Computed values

- calcium ruthenium oxide Ca2RuO4 (Cmce), -2% biaxial strain in the (001) plane: DFT-r2SCAN lattice constant a 12.27 Å, lattice constant b 5.182 Å, lattice constant c 5.419 Å, density 4.730 g/cm³, mean distance to the nearest neighbour 2.047 Å, shortest distance from O to its first shell of neighbours 1.932 Å
- hafnium titanium niobium nitride HfTiNbN3 (I4mm): DFT-PBEsol lattice constant a 3.097 Å, lattice constant c 13.18 Å, density 9.492 g/cm³, mean distance to the nearest neighbour 2.125 Å, shortest distance from N to its first shell of neighbours 2.094 Å, longest distance from N to its first shell of neighbours 2.331 Å
- intermetallic Ag3Cu3Sn2 (R3m): DFT-PBE lattice constant a 4.594 Å, lattice constant c 22.52 Å, density 9.099 g/cm³, mean distance to the nearest neighbour 2.758 Å
- gadolinium iron indium germanide Gd7Fe4InGe12 (P4/m): PBE+U lattice constant a 10.53 Å, lattice constant c 4.268 Å
- zirconium titanium platinum silicide ZrTi2PtSi4 (Pm), +1.5% uniaxial strain along [010]: DFT-PBE lattice constant a 5.268 Å, lattice constant b 3.796 Å, lattice constant c 6.314 Å, density 6.553 g/cm³, mean distance to the nearest neighbour 2.586 Å, shortest distance from Zr to its first shell of neighbours 2.687 Å
- Ga6P5As (R3): DFT-PBE lattice constant a 6.768 Å, lattice constant c 19.32 Å, density 4.214 g/cm³, mean distance to the nearest neighbour 2.389 Å
- hafnium cobalt silicide HfCoSi2 (Immm): DFT-PBE lattice constant a 5.123 Å, lattice constant b 7.687 Å, lattice constant c 17.04 Å
- titanium iron oxide TiFeO3 (R3c): DFT-PBEsol lattice constant a 5.039 Å, lattice constant c 13.79 Å, density 4.984 g/cm³, mean distance to the nearest neighbour 1.922 Å, shortest distance from Fe to its first shell of neighbours 2.013 Å, longest distance from Fe to its first shell of neighbours 2.126 Å [lab value: a = 5.123, c = 13.76 Å (powder diffraction), density = 4.9 g/cm³ (wangdaodeite (LiNbO3 type))]
- In4YSc3N8 (P3m1), -2% biaxial strain in the (11-20) plane: DFT-r2SCAN lattice constant a 3.571 Å, lattice constant c 21.47 Å, density 5.453 g/cm³, mean distance to the nearest neighbour 2.128 Å, shortest distance from Y to its first shell of neighbours 2.177 Å, longest distance from Y to its first shell of neighbours 2.319 Å
- intermetallic WRe7 (Pmmm), +1.5% uniaxial strain along [100]: DFT-PBEsol lattice constant a 2.795 Å, lattice constant b 5.495 Å, lattice constant c 7.744 Å, density 20.77 g/cm³, mean distance to the nearest neighbour 2.725 Å, shortest distance from W to its first shell of neighbours 2.747 Å
- Ge5Si7 (Cm), +1% biaxial strain in the (001) plane: DFT-PBEsol lattice constant a 20.36 Å, lattice constant b 3.962 Å, lattice constant c 6.747 Å, density 3.603 g/cm³, mean distance to the nearest neighbour 2.387 Å, shortest distance from Ge to its first shell of neighbours 2.402 Å
- vanadium tin sulfide VSn3S8 (P2/m), -0.8% uniaxial strain along [010]: PBE+D3(BJ) lattice constant a 6.312 Å, lattice constant b 3.539 Å, lattice constant c 11.29 Å, density 4.371 g/cm³, mean distance to the nearest neighbour 2.486 Å, shortest distance from S to its first shell of neighbours 2.366 Å
- gamma-SnF2 (P41212), +4.5% uniaxial strain along [001]: DFT-PBEsol lattice constant a 5.000 Å, lattice constant c 8.551 Å, density 4.869 g/cm³, mean distance to the nearest neighbour 2.119 Å, shortest distance from F to its first shell of neighbours 2.119 Å, longest distance from F to its first shell of neighbours 2.312 Å [lab value: unstrained SnF2 (monoclinic, C2/c): density = 4.87 g/cm³ (293 K)]
- NbSi2C3 (P3m1): DFT-r2SCAN lattice constant a 3.166 Å, lattice constant c 16.11 Å, density 4.396 g/cm³, mean distance to the nearest neighbour 1.931 Å, shortest distance from C to its first shell of neighbours 1.886 Å, longest distance from C to its first shell of neighbours 2.165 Å
- GaBP2 (P3m1), +2% uniaxial strain along [0001]: DFT-PBE lattice constant a 3.516 Å, lattice constant c 6.077 Å, density 3.637 g/cm³, mean distance to the nearest neighbour 2.104 Å, shortest distance from P to its first shell of neighbours 2.007 Å, longest distance from P to its first shell of neighbours 2.404 Å
- intermetallic Mo3Re7 (P3m1), at 10 GPa: DFT-PBEsol lattice constant a 2.729 Å, lattice constant c 22.44 Å, density 18.27 g/cm³, mean distance to the nearest neighbour 2.699 Å, shortest distance from Mo to its first shell of neighbours 2.729 Å, longest distance from Mo to its first shell of neighbours 2.851 Å
- ReVSe2S2, two-dimensional crystal, +1% uniaxial strain in its plane, at right angles to a shortest lattice vector: DFT-PBE lattice constant a 3.192 Å, lattice constant b 5.605 Å, mean distance to the nearest neighbour 2.404 Å, height between the outermost atoms 3.366 Å, shortest distance from S to its first shell of neighbours 2.350 Å, longest distance from S to its first shell of neighbours 2.382 Å
- SnGeC14 (P-4m2), at 8 GPa: DFT-PBE lattice constant a 5.528 Å, lattice constant c 3.914 Å, density 4.991 g/cm³, mean distance to the nearest neighbour 1.659 Å, shortest distance from Sn to its first shell of neighbours 1.934 Å, longest distance from Sn to its first shell of neighbours 1.934 Å
- Ca3CdO4 (Cmmm), -1.5% uniaxial strain along [100]: DFT-PBEsol lattice constant a 6.589 Å, lattice constant b 9.549 Å, lattice constant c 3.388 Å, density 4.622 g/cm³, mean distance to the nearest neighbour 2.355 Å, shortest distance from Ca to its first shell of neighbours 2.346 Å
- hafnium zirconium oxide HfZr3O8 (I-42m), +2% uniaxial strain along [110]: DFT-PBEsol lattice constant a 5.085 Å, lattice constant c 10.32 Å, density 7.221 g/cm³, mean distance to the nearest neighbour 2.071 Å, shortest distance from O to its first shell of neighbours 2.060 Å, longest distance from O to its first shell of neighbours 2.094 Å
- Pt8GeSi7 (Pm): DFT-r2SCAN lattice constant a 5.650 Å, lattice constant b 3.611 Å, lattice constant c 11.98 Å, density 12.44 g/cm³, mean distance to the nearest neighbour 2.423 Å, β of the conventional cell 90.08 °
- HfZrTi2O8 (Pm): DFT-PBE lattice constant a 5.349 Å, lattice constant b 3.436 Å, lattice constant c 7.434 Å, density 6.167 g/cm³, mean distance to the nearest neighbour 1.983 Å, β of the conventional cell 103.4 °
- chalcopyrite AlCuSe2 (I-42d), -1.5% biaxial strain in the (001) plane: DFT-PBEsol lattice constant a 5.478 Å, lattice constant c 11.24 Å, density 4.892 g/cm³, mean distance to the nearest neighbour 2.388 Å, shortest distance from Cu to its first shell of neighbours 2.383 Å, longest distance from Cu to its first shell of neighbours 2.383 Å [lab value: unstrained AlCuSe2 (I-42d): a = 5.606, c = 10.9 Å (powder); unstrained AlCuSe2 (chalcopyrite, I-42d): density = 4.7 g/cm³]
- gamma′-Fe4C: DFT-PBE lattice constant a 3.762 Å, density 7.342 g/cm³, mean distance to the nearest neighbour 2.037 Å, shortest distance from Fe to its first shell of neighbours 1.881 Å, longest distance from Fe to its first shell of neighbours 2.660 Å
- Al2In2PAs3 (R3m), -0.8% biaxial strain in the (11-20) plane: DFT-r2SCAN lattice constant a 3.806 Å, lattice constant c 37.74 Å, density 5.627 g/cm³, mean distance to the nearest neighbour 2.660 Å, shortest distance from P to its first shell of neighbours 2.527 Å, longest distance from P to its first shell of neighbours 2.789 Å
- tungsten molybdenum sulfide WMoS4 (P-6m2), +1.5% biaxial strain in the (0001) plane: PBE+D3(BJ) lattice constant a 3.198 Å, lattice constant c 12.04 Å, density 6.352 g/cm³, mean distance to the nearest neighbour 2.413 Å, shortest distance from Mo to its first shell of neighbours 2.410 Å, longest distance from Mo to its first shell of neighbours 2.410 Å
- double perovskite InCuCs2Br6, at 1.5 GPa: DFT-PBEsol lattice constant a 10.52 Å, density 5.269 g/cm³, mean distance to the nearest neighbour 2.807 Å, mean distance from the Cu site to its 6 nearest neighbours 2.561 Å
- GeSb2Te4 (R3m): rev-vdW-DF2 lattice constant a 4.282 Å, lattice constant c 41.23 Å, density 6.289 g/cm³, mean distance to the nearest neighbour 2.993 Å, shortest distance from Sb to its first shell of neighbours 3.013 Å, longest distance from Sb to its first shell of neighbours 3.209 Å [lab value: GeSb2Te4 (stable, layered, R-3m): density = 6.467 g/cm³ (calculated from lattice parameters)]
- Ba2MgCl4I2 (I4/mmm), at 1.5 GPa: DFT-PBEsol lattice constant a 7.732 Å, lattice constant c 10.27 Å, density 3.756 g/cm³, mean distance to the nearest neighbour 2.639 Å, shortest distance from Mg to its first shell of neighbours 2.349 Å, longest distance from Mg to its first shell of neighbours 2.349 Å
- strontium gadolinium oxide SrGd2O4 (Pnma): PBE+U lattice constant a 10.27 Å, lattice constant b 3.492 Å, lattice constant c 12.18 Å [lab value: a = 10.123, b = 3.472, c = 12.048 Å (diffraction, on the paper's own axes)]
- BiSbSeTe2 (P21/m): PBE+D3(BJ) lattice constant a 7.388 Å, lattice constant b 4.261 Å, lattice constant c 10.14 Å, density 7.130 g/cm³, mean distance to the nearest neighbour 2.902 Å, β of the conventional cell 104.1 °
- AuHO2, two-dimensional crystal, +1.5% uniaxial strain along a shortest lattice vector: DFT-PBE (remark: doubtful) lattice constant a 3.127 Å